We ran PBE+U on rutile cobaltous fluoride (constrained to the MnF₂ lattice) and found that its highest spin magnetic moment among all atomic sites is 2.804 μB. When unstrained CoF2 (rutile, P42/mnm) is measured, the ordered moment is 2.57 μB (powder, for Co, neutron diffraction).
When Mn2TiO4 [Fd-3m] (on the lattice of Fe2TiO4) is calculated with GGA-PBEsol (remark: doubtful), the highest spin magnetic moment among all atomic sites is 4.263 μB. When unstrained Mn2TiO4 (α, P4122) is measured, the ordered moment is 4.8 μB (for Mn, Mn II and Mn III sites, neutron diffraction).
When monoclinic Mn₂TiMoO₇ [Cm] is calculated with mBJ, the highest spin magnetic moment among all atomic sites is 4.529 μB.
When monoclinic Na₃LiMnO₃ [Cc] is calculated with r2SCAN meta-GGA, the highest spin magnetic moment among all atomic sites is 4.290 μB.
We ran rev-vdW-DF2 on orthorhombic vanadium oxymonochloride [Pmmn] (+2.25% isotropic strain within the (001) plane) and found that its highest spin magnetic moment among all atomic sites is 1.873 μB, its E_strain is 5.985 meV atom⁻¹ and its average in-plane stress (tensile positive) is 2.959 GPa. When unstrained VOCl (orthorhombic, Pmmn) is measured, the ordered moment is 1.48 μB (for V, 4 K).
When SrFe4O7 [C2/c] is calculated with r2SCAN meta-GGA, the highest spin magnetic moment among all atomic sites is 3.920 μB.
When cubic MnGa₄ [Im3̄m] is calculated with GGA-PBE, the highest spin magnetic moment among all atomic sites is 1.131 μB. In the lab, MnGa4 (Im-3m) shows an ordered moment of 0.8 μB (cubic PtHg4 type, for Mn, 1.5 K, neutron powder diffraction).
We ran GGA-PBE on cubic Fe₃Rh₂₀B₆ [Fm3̄m] and found that its highest spin magnetic moment among all atomic sites is 3.310 μB.